According to PET-OMAD-S (machine-learned potential), Cd2PdPtSc4Zn4 (Cm, #8) has an energy of formation of -0.52 eV/atom.
At the DFT (PBEsol) level, Cu2Mg (R-3m, #166) (under -1.5% of biaxial strain in the (111) plane) shows a density of states within about 0.4 eV of the Fermi level of 0.404 states/eV per atom.
At the DFT-LDA level, ordered Al0.625In0.125Ga0.25Te0.375Se0.625 (Pm, #6) (remark: doubtful: it includes the strain energy of another functional's geometry) shows an energy of mixing from In6Ga2Te3Se5 and Al6Ga2Te3Se5 in the Pm structure of -3.338 meV/atom.
According to MEAM (force field), the (110) face of β-CuPd (6.3 Å film) has a surface energy of 1.52 J/m2.
According to DFT (PBE), N substituting for O in WO3 (Pm-3m) (1 in 24) has a calculated gap between filled and empty levels of 0.000 eV.
At the DFT-LDA level, a 2D form of HfSe5Sn2Te (remark: doubtful) shows a work function of 5.73 eV.
According to r2SCAN meta-GGA, AuCu3-type lanthanum tristannide (remark: doubtful: it includes the strain energy of another functional's geometry) has an energy of formation of -0.57 eV/atom. As measured, it has a formation enthalpy of -253.6 kJ/mol.
According to WC, neutral O_i in Hg2La (P6/mmm, #191) (under -1% of biaxial strain in the (0001) plane, 36-atom cell) has a density of states within about 0.4 eV of the Fermi level of 0.660 states/eV per atom.
At the DFT (PBE) level, HfTa2MoW2C6 (Pm) shows a volume of 11.0 Å³/atom.
According to r2SCAN meta-GGA, a 2D form of Al3Ga2InTe6 (remark: doubtful) has an electron affinity of 3.22 eV.
According to DFT (PBEsol), the (100) face of PdPtSi2 (Pmn21, #31) (5.3 Å film) has a surface energy of 1.65 J/m2.
At the DFT (PBEsol) level, ordered Sn0.5Ge0.5 (R-3m, #166) shows a lattice constant a of 4.307 Å, a lattice constant c of 21.49 Å, a density of 5.521 g/cm³, a mean distance to the nearest neighbour of 2.614 Å and a shortest distance between two atoms other than H of 2.586 Å.
According to WC, a neutral Co vacancy in TiCoSi (P31m) (27-atom cell) has a density of states within about 0.4 eV of the Fermi level of 0.739 states/eV per atom.
According to r2SCAN meta-GGA, Ge2Si3Sn (Cm, #8) (remark: doubtful: it includes the strain energy of another functional's geometry) has an energy of formation of 0.09 eV/atom.
According to HSE06@PBE, the (110) face of rubidium bromide (Pm-3m, #221) (16.8 Å film) has a calculated smallest direct gap of 4.976 eV. Measurements on bulk RbBr (Fm-3m) find an optical gap of 6.6 eV (lowest absorption peak).
According to rev-vdW-DF2, Bi2GaSbTe6 (Cm, #8) (remark: doubtful) has a density of states within about 0.2 eV of the Fermi level of 0.170 states/eV per atom.
At the DFT-LDA level, the (110) face of zincblende cadmium(II) sulfide (8.3 Å film) shows an ionization energy of 6.19 eV. Experiment gives CdS (phase not stated) an ionisation energy of 6.7 eV (single crystal, (110) face, 1x1 surface).
According to DFT (PBE), the (010) face of ordered Sn0.2Ge0.8Se0.4Te0.6 (Cm, #8) (4.1 Å film) (remark: doubtful) has a calculated smallest direct gap of 0.784 eV.
According to DFT-LDA, the (11-20) face of ordered Ga0.2Al0.8As (R3m, #160) (4.1 Å film) has an electron affinity of 3.79 eV.
According to DFT (PBEsol), neutral V_Si (site 1 of 2) in ordered Ge0.25Si0.75O2 (P2/m, #10) (48-atom cell) has a mean outward shift of the defect site's first shell of neighbours of 0.126 Å and a largest shift of a host atom of 0.185 Å.
At the r2SCAN meta-GGA level, neutral V_Si (site 1 of 3) in Ba2Si6Sr (P-1, #2) (36-atom cell) shows a mean outward shift of the defect site's first shell of neighbours of -0.081 Å and a largest shift of a host atom of 0.236 Å.
At the DFT (PBE) level, ordered Ga0.25Sc0.75N (Cmmm, #65) shows a lattice constant a of 6.251 Å, a lattice constant b of 9.056 Å, a lattice constant c of 3.154 Å, a density of 4.847 g/cm³, a mean distance to the nearest neighbour of 2.206 Å and a mean distance from Ga to its 6 nearest neighbours of 2.224 Å.
According to DFT (PBEsol), the (10-10) face of NiPd (R-3m, #166) (3.8 Å film) has a density of states within about 0.2 eV of the Fermi level of 1.744 states/eV per atom, a spin polarisation near the Fermi level of -70.56 % and a largest spin moment on one atom of 0.945 μB.
According to LAK, N3TaTiW (P3m1, #156) has a density of states within about 0.4 eV of the Fermi level of 0.233 states/eV per atom.